First-principles data

## YTeCl in P4/nmm
GGA-PBEsol results
remark: without LO-TO splitting
ω_max(Γ): 272 1/cm

## Y2WN4 in Fddd, #70, at the lattice parameters of La2WN4
r²SCAN results
remark: without LO-TO splitting
ω_max(Γ): 872 1/cm

## lanthanum hafnium oxide in C2/m, #12
GGA-PBEsol results
remark: without LO-TO splitting
ω_max(Γ): 799 1/cm
observed: La2Hf2O7 (pyrochlore, Fd-3m): highest zone-centre phonon 755 cm⁻¹ (powder, highest Raman-active mode, F2g, Raman spectroscopy)

## MoSiGe in P3212, #153
HSE results
remark: without LO-TO splitting
ω_max(Γ): 369 1/cm

## Cs2NaNbSe4 in I-42m, #121
AM05 results
remark: without LO-TO splitting
ω_max(Γ): 311 1/cm

## SiC in Imm2, at 8 GPa
r²SCAN results
remark: without LO-TO splitting
ω_max(Γ): 938 1/cm
observed: SiC (3-layer polytype, F-43m) at ambient pressure: highest zone-centre phonon 795 cm⁻¹ (Raman)

## copper zinc tin sulfide in P-42m, #111
r²SCAN results
remark: without LO-TO splitting
ω_max(Γ): 328 1/cm
observed: Cu2ZnSnS4 (I-4): highest zone-centre phonon 352 cm⁻¹ (single crystal, polarised Raman scattering)

## InAl3Bi4 in P3m1, #156, at the lattice parameters of InAl3Sb4
r²SCAN results
remark: without LO-TO splitting
ω_max(Γ): 326 1/cm

## Co2Ni3Ag in P4/mmm, #123, (001) plane strained biaxially by +1.5%, remaining dimensions unchanged
GGA-PBEsol results
remark: without LO-TO splitting
ω_max(Γ): 264 1/cm

## TlCu2InCl6 in R-3, #148
GGA-PBEsol results
remark: without LO-TO splitting
ω_max(Γ): 281 1/cm

## EuMn2P2 in P-3m1
PET-OMat-S (machine-learned potential) results
remark: without LO-TO splitting
ω_max(Γ): 365 1/cm

## Ti3MoN2 in Imma, #74
MACE-MPA-0 (machine-learned potential) results
remark: without LO-TO splitting
ω_max(Γ): 566 1/cm

## K2MoCl4Br2 in I4/mmm, #139
GGA-PBEsol results
remark: without LO-TO splitting
ω_max(Γ): 327 1/cm

## Ca4AsSbO in I4mm, #107, (100) biaxial strain, ε = +0.8%
MACE-MPA-0 (machine-learned potential) results
remark: without LO-TO splitting
ω_max(Γ): 358 1/cm

## In2Ga2As3Sb in P3m1, #156, (0001) biaxial strain, ε = +0.5%
GFN1-xTB (tight binding) results
remark: without LO-TO splitting
ω_max(Γ): 245 1/cm

## In2Al2NSb3 in P3m1
HSE results
remark: without LO-TO splitting
ω_max(Γ): 523 1/cm

## BaLu2O4 in Cmcm, #63
GGA-PBEsol results
remark: without LO-TO splitting
ω_max(Γ): 590 1/cm

## Ni3Sn in P63/mmc, -1.6% biaxial strain in the (10-10) plane
HSE results
remark: without LO-TO splitting
ω_max(Γ): 283 1/cm

## SnPbAuCl7 in P1, #1
GGA-PBEsol results
remark: without LO-TO splitting
ω_max(Γ): 345 1/cm

## KNCO in R3m, #160
r²SCAN results
remark: without LO-TO splitting
ω_max(Γ): 2267 1/cm

## Mg5OSe4 in I-4m2, #119
GGA-PBEsol results
remark: without LO-TO splitting
ω_max(Γ): 434 1/cm

## rhombohedral BiAlO3 in R3c
GGA-PBEsol results
remark: without LO-TO splitting
ω_max(Γ): 718 1/cm

## SrRu2S4O2 in C2, +2% biaxial strain in the (001) plane, other dimensions held
r²SCAN results
remark: without LO-TO splitting
ω_max(Γ): 519 1/cm

## monoclinic HfO2 in P21/c, +3% uniaxial strain along [001]
r²SCAN results
remark: without LO-TO splitting
ω_max(Γ): 780 1/cm
observed: unstrained HfO2 (monoclinic, P21/c): highest zone-centre phonon 774 cm⁻¹ (highest Raman-active mode, Raman spectroscopy)

## NaYBi2O6 in R3, #146
r²SCAN results
remark: without LO-TO splitting
ω_max(Γ): 546 1/cm

## NbRhCoZn in I-4m2, #119, pressurized to 20 GPa
r²SCAN results
remark: without LO-TO splitting
ω_max(Γ): 269 1/cm

## Gd3ScO in Pm-3m, #221, pressurized to 3 GPa
SevenNet-0 (machine-learned potential) results
remark: not the ground state; without LO-TO splitting
ω_max(Γ): 173 1/cm

## chalcopyrite-type zinc tin phosphide, -0.8% strain applied along the [001] axis
HSE results
remark: without LO-TO splitting
ω_max(Γ): 362 1/cm

## Zr3Mn2Pd in P4/mmm, #123
HSE results
remark: without LO-TO splitting
ω_max(Γ): 276 1/cm

## TaFePtPd in I-4m2, #119, (001) biaxial strain, ε = +2%
EAM (force field) results
remark: doubtful: it relaxed to a cell whose proportions differ from the given one's by over 8%; without LO-TO splitting
ω_max(Γ): 209 1/cm

## Ba6ZrSe5O3 in Fmm2, #42
r²SCAN results
remark: without LO-TO splitting
ω_max(Γ): 613 1/cm

## TaTi2SiC4 in P3m1, #156, -0.8% strain applied along the [0001] axis
MACE-MPA-0 (machine-learned potential) results
remark: without LO-TO splitting
ω_max(Γ): 595 1/cm